First-principles data

| formula | space group | case | theory | remark | calculated band gap [eV] | measured |
|---|---|---|---|---|---|---|
| Mo3Se2S4 | - | sheet | HSE06 hybrid DFT | - | 2.06 | - |
| Tl3NS3 | R3m, #160 | - | GGA-PBE | - | 0.27 | - |
| rock salt LuBi (001) surface | - | thickness t = 9.2 Å | WC | - | 0.00 | bulk LuBi (Fm-3m): band gap = 0 eV (metallic, no gap) |
| ScTaAl2 (100) surface | Pmn2_1, #31 | thickness t = 5.7 Å | GGA-PBE | - | 0.00 | - |
| Cd10Se8TeS | C222, #21 | - | HSE06@PBE | - | 1.21 | - |
| CdGa2S4 | Ama2, #40 | - | DFT-LDA | - | 0.85 | CdGa2S4 (I-4): band gap = 3.44 eV (single crystal, photoelectric measurements) |
| Sn2SeTe | R-3m | (11-20) surface, 8.7 Å film | HSE06@PBE | - | 1.10 | - |
| PtF4 | Fdd2 | (110) surface, 13.5 Å film | AM05 | doubtful: so small a gap may close between the k-points | 0.02 | - |
| AuGaGeTe2Se2 | C2 | - | HSE06@PBE | - | 0.88 | - |
| SrSiN2 | P21/c | (010) surface, 10.9 Å film | HSE06@PBE | - | 3.19 | bulk SrSiN2 (P21/c): optical gap = 4.2 eV (roughly, at an unstated temperature) |
| AgFeAs (001) surface | P4/nmm, #129 | thickness t = 12.2 Å | GGA-PBEsol | doubtful | 0.00 | - |
| CoAgAl | P3m1, #156 | - | GGA-PBE | - | 0.00 | - |
| alpha-cristobalite GaPO4 (110) surface | - | thickness t = 9.9 Å | HSE06@PBE | - | 5.81 | bulk GaPO4 (P3121): band gap = 7.1 eV |
| ThSb | Fm-3m | - | GGA-PBEsol | - | 0.00 | - |
| HfZrTiSe6 | R3 | - | DFT-LDA | - | 0.00 | - |
| Cu5NiO8 | R-3m, #166 | - | GGA-PBE | - | 0.00 | - |
| LiInSe2 | R3m, #160 | - | HSE06@PBE | - | 0.96 | LiInSe2 (orthorhombic, Pna21): band gap = 2.86 eV (direct) |
| CaCl2 | - | (111) thin film, approximately 8 Å thick, with F on the outermost Cl sites | HSE06@PBE | - | 6.41 | - |
| Ga2SeS | P-3m1, #164 | - | HSE06@PBE | - | 2.01 | - |
| CsRb2Sn3I9 | P-3m1 | - | GGA-PBE | - | 0.42 | - |
| K2PdCl6 (111) surface | Fm-3m, #225 | thickness t = 11.5 Å | GGA-PBE | - | 1.31 | - |
| In3As2Sb | P3m1, #156 | - | HSE06 hybrid DFT | - | 0.00 | - |
| Janus SnSSe | P3m1, #156 | nanosheet, 1-layer | HSE06@PBE | - | 1.59 | SnSSe (alloy, P-3m1): band gap = 1.59 eV (nanostructure, diffuse reflectance) |
| AlInGa2As4 | Pm, #6 | - | HSE06 hybrid DFT | - | 1.07 | - |
| Mg2SSe (11-20) surface | P3m1, #156 | thickness t = 6.2 Å | HSE06@PBE | - | 3.89 | - |
| beta-GaSe | - | nanosheet, N = 2 layers | GLLB-SC | - | 2.49 | GaSe (P63/mmc): band gap = 3.5 eV (film, doped, 1 layer, 77 K, scanning tunnelling spectroscopy) |
| t-ZrO2 (100) surface | - | thickness t = 16.3 Å | HSE06 hybrid DFT | - | 5.00 | bulk ZrO2 (tetragonal, P42/nmc): band gap = 5.8 eV |
| MoSeTe | R3m, #160 | nanosheet, N = 2 layers | HSE06@PBE | - | 1.20 | - |
| Ca3Au | Pnma, #62 | - | rev-vdW-DF2 | - | 0.00 | - |
| bulk Janus 3R-MoSeS | - | - | GW (G0W0@LDA) | doubtful | 1.06 | MoSeS (Janus 1H monolayer, P3m1): optical gap = 1.75 eV (monolayer, 77 K, photoluminescence) |
| ZrHfO4 | Pmmn | - | HSE06@PBE | - | 6.28 | - |
| Li2TaNbO6 | R3 | - | GW (G0W0@PBE) | - | 5.03 | - |